First-principles data

As measured, CuO (C2/c) has a volume of 9.85 Å³/atom (diffraction). Within SevenNet-0 (machine-learned potential), copper(II) oxide (P4_2/mmc, No. 131) is found to have a volume of 11 A^3/atom. Within DFT-PBEsol, Zr2Si2TeSe (P4mm, No. 99) (remark: doubtful) is found to have an electronic density of states near the Fermi level (within about 0.4 eV) of 0.180 states/eV per atom. RbAgInCl6 (C2, No. 5) was studied in PET-OMat-S (machine-learned potential), where its enthalpy of formation equals -1.2 eV per atom. The (100) surface of In2TiO3 (Pnma) (12.0 Å film) was studied in vdW-DF-cx, where its electron affinity (EA) equals 3.1 eV.